Computed values

compound	symmetry	case	method	remark	result	experiment
MnGaAlSe4	R3m	sheet, 2 layers	vdW-DF-C09	-	calculated E_g 0.00 eV	-
Y2CaSe4	Fd-3m, No. 227	-	DFT (PBE)	-	average electron effective mass 0.51 m₀	-
orthorhombic BaTiO3	-	Cl replacing O (next to 2 Ti), 16.7% Cl doping	DFT (PBE)	-	unit-cell edge length a 4.400 Å; b 5.791 Å; unit-cell parameter c 5.801 Å; ⟨d⟩ from the doped site to its 2 NNs 2.454 Å; ΔV/V (per-atom volumes) 10.28 %	-
(010) Na2Bi2S3Te surface	Cm, No. 8	4.2 Å thick film	DFT (PBE)	-	mean nearest-neighbour distance 2.634 Å; slab thickness between the outermost nuclei 3.392 Å; smallest interatomic separation 2.537 Å	-
eta-AuSn4	Ccce	(001) surface, 6.7 Å film	rev-vdW-DF2	-	WF 4.19 eV	-
(001) tetragonal rutile VO2 surface	-	7.0 Å thick film	DFT-LDA	doubtful	E_surf 1.81 J/m^2	-
W2MoS5Se	Cm	-	r2SCAN+D3(BJ)	-	calculated minimum direct band gap 1.606 eV	-
(11-20) CuPt-ordered Ga2PAs surface	-	6.0 Å thick film	DFT (PBE)	-	ionization energy 5.19 eV	-
(111) L12 TiPt3 surface	Pm-3m, No. 221	13.5 Å thick film	DFT (PBEsol)	-	mean nearest-neighbour distance 2.655 Å; slab thickness between the outermost nuclei 11.26 Å; smallest interatomic separation 2.580 Å	-
Cd2TeS	P-4m2, No. 115	-	DFT (PBEsol)	-	harmonic average of the effective mass of holes over crystal directions 0.127 m₀	-
Pb3ZrTi2O9	Cmm2, No. 35	Sb replacing Ti, 1 of 4 replaced	r2SCAN meta-GGA	-	substitution energy E_sub 7.05 eV	-
marcasite-type RuSb2	Pnnm	-	PET-MAD-S 1.6 (machine-learned potential)	-	E_form -0.28 eV atom⁻¹	formation enthalpy = -50.4 kJ/mol (give or take 0.016, by direct synthesis calorimetry)